Calculated properties

PET-OMat-S (machine-learned potential) run on CsTlTiF6 (space group P3m1, #156) finished: average volume per atom = 20.0 A^3/atom
PET-OMAD-S (machine-learned potential) run on CaZrPd2Pb (space group Cmmm), at 1 GPa finished: average volume per atom = 20.4 A^3/atom
LDA run on strontium digallide (space group P6/mmm, #191) finished: average volume per atom = 24.0 A^3/atom
PBE run on Pt3NiV2Si2 (space group Pm, #6) finished: average volume per atom = 14.1 A^3/atom
PBEsol run on scandium tantalate (space group P21, #4), ε_biax = +3% in the (100) plane finished: average volume per atom = 11.2 A^3/atom
PBEsol run on cubic strontium fluoride (space group Fm-3m, #225), ε_biax = -2% in the (110) plane finished: average volume per atom = 15.6 A^3/atom [measured: unstrained SrF2 (Fm-3m): volume 16.26 Å³/atom (diffraction)]
PBE run on NaLaHf2O6 (space group I-42m, #121) finished: average volume per atom = 13.6 A^3/atom
PBE+D3(BJ) run on wurtzite CuCl (space group P63mc) finished: average volume per atom = 19.1 A^3/atom [measured: volume 21.25 Å³/atom (diffraction)]
PET-OMAD-S (machine-learned potential) run on TiSiC2 (space group P63mc, #186), 50% unlike-species pairs, P3m1 ordering finished: average volume per atom = 11.6 A^3/atom
PBEsol run on CoAg (space group P63/mmc, #194) finished: average volume per atom = 13.7 A^3/atom
GFN1-xTB (tight binding) run on ordered Sn0.375Si0.125Ge0.5 (space group Amm2, #38), +1.6% uniaxial strain parallel to [001] finished: average volume per atom = 26.1 A^3/atom
PBEsol run on rock-salt TaC (space group Fm-3m) finished: average volume per atom = 11.0 A^3/atom [measured: volume 11.04 Å³/atom (diffraction)]
PBEsol run on CaMgCuS3 (space group P-62c) finished: average volume per atom = 20.6 A^3/atom
PBE+D3(BJ) run on indium nitride, ε_biax = -1.5% in the (10-10) plane finished: average volume per atom = 15.5 A^3/atom [measured: unstrained InN (P63mc): volume 15.39 Å³/atom (diffraction)]
GFN1-xTB (tight binding) run on Si7C (space group P3m1, #156) finished: average volume per atom = 19.3 A^3/atom
r²SCAN run on SnSi2CGe2 (space group Cm, #8) finished: average volume per atom = 18.9 A^3/atom
GFN1-xTB (tight binding) run on ordered InP0.5As0.5 (space group P-4m2, #115), under an applied pressure of 0.5 GPa finished: average volume per atom = 27.0 A^3/atom
PBEsol run on ordered Mg0.6Zn0.4O (space group C2/m, #12), +1.5% uniaxial strain parallel to [001] finished: average volume per atom = 9.6 A^3/atom
r²SCAN run on LaNi2Sn2 (space group I4/mmm) finished: average volume per atom = 20.8 A^3/atom
PBE run on Pd4S5F3 (space group Imm2, #44) finished: average volume per atom = 20.0 A^3/atom
LDA run on Ti2SiGe (space group Pmma) finished: average volume per atom = 16.5 A^3/atom
PBEsol run on Li2NiAlO4 (space group C2/m, #12), ε_biax = -1.5% in the (001) plane finished: average volume per atom = 8.0 A^3/atom
GFN1-xTB (tight binding) run on GeSi2C2 (space group R3m) (remark: doubtful: it relaxed to a cell whose proportions differ from the given one's by over 8%) finished: average volume per atom = 14.2 A^3/atom
PBEsol run on SnGa2O4 (space group Ama2, #40) finished: average volume per atom = 14.8 A^3/atom